At the r2SCAN level, cubic CoSe$_{2}$ [Pa$\bar{3}$] shows a volume of 16.3 Å³ per atom. In the lab, it shows a volume of 16.76 Å³/atom (diffraction).